LAK gives MgSn2CdS4 [Cmmm] (at 6 GPa) a near-Fermi-level density of states (DOS, window half-width ≈ 0.2 eV) of 0.122 states/eV per atom.

DFT (PBEsol) predicts that Nb2CN [P3m1] (+1.2% uniaxial strain along [1-100]) has a near-Fermi-level density of states (DOS, window half-width ≈ 0.2 eV) of 0.689 states/eV per atom, an average electron speed at the Fermi level of 3.694 10⁵ m/s, an E_strain of 0.280 meV/atom and a uniaxial tensile stress (negative in compression) of 0.604 GPa.

vdW-DF-cx predicts that Cu4Zn [P-6m2] has a near-Fermi-level density of states (DOS, window half-width ≈ 0.2 eV) of 0.299 states/eV per atom.

vdW-DF2 gives PdAu6AgIn2 [P3m1] (remark: doubtful) a near-Fermi-level density of states (DOS, window half-width ≈ 0.2 eV) of 0.335 states/eV per atom.

DFT (PBE) predicts that LaMnAu2 [P4/mmm] (-1% biaxial strain in the (001) plane) has a near-Fermi-level density of states (DOS, window half-width ≈ 0.2 eV) of 0.630 states/eV per atom, an average electron speed at the Fermi level of 4.567 10⁵ m/s, a spin polarization around the Fermi energy of -16.25 % and a highest spin moment of any atom of 3.942 μB.

DFT-LDA predicts that VNb2GeSi5 [I4mm] has a near-Fermi-level density of states (DOS, window half-width ≈ 0.2 eV) of 0.342 states/eV per atom.

DFT (PBEsol) predicts that TaNbW2 [P2/m] (-2% uniaxial strain along [100]) has a near-Fermi-level density of states (DOS, window half-width ≈ 0.2 eV) of 0.668 states/eV per atom, an E_strain of 4.591 meV/atom and a uniaxial tensile stress (negative in compression) of -4.642 GPa.

optB88-vdW gives SrZn2Ge2 [I4/mmm] a near-Fermi-level density of states (DOS, window half-width ≈ 0.2 eV) of 0.248 states/eV per atom.

DFT (PBEsol) gives cubic ZrN (at 6 GPa) a near-Fermi-level density of states (DOS, window half-width ≈ 0.2 eV) of 0.319 states/eV per atom, an average electron speed at the Fermi level of 10.53 10⁵ m/s, a directionally averaged bare plasma frequency of 9.103 eV and a direction-averaged resistivity scaling figure of merit (ρ0λ) of 6.458 10⁻¹⁶ Ω m². As measured, ZrN (Fm-3m) has a plasma energy of 8.08 eV (film, Drude-Lorentz fit to a published dielectric function).

DFT-LDA predicts that TiCo2Bi [Fm-3m] (remark: doubtful) has a near-Fermi-level density of states (DOS, window half-width ≈ 0.2 eV) of 1.330 states/eV per atom.

rSCAN predicts that La2CoAlO6 [P4/mmm] (+2% biaxial strain in the (100) plane, other dimensions held) (remark: doubtful) has a near-Fermi-level density of states (DOS, window half-width ≈ 0.2 eV) of 0.187 states/eV per atom and a spin polarization around the Fermi energy of 59.35 %.

DFT (PBE) gives NbCrN2 [Pmm2] a near-Fermi-level density of states (DOS, window half-width ≈ 0.2 eV) of 0.485 states/eV per atom and an average electron speed at the Fermi level of 2.561 10⁵ m/s.